Benchmark for L12 PtCo3

Lattice constant a
- calculated, r2SCAN: 3.653 Å
- calculated, PBEsol: 3.605 Å
- expt.: 3.664 Å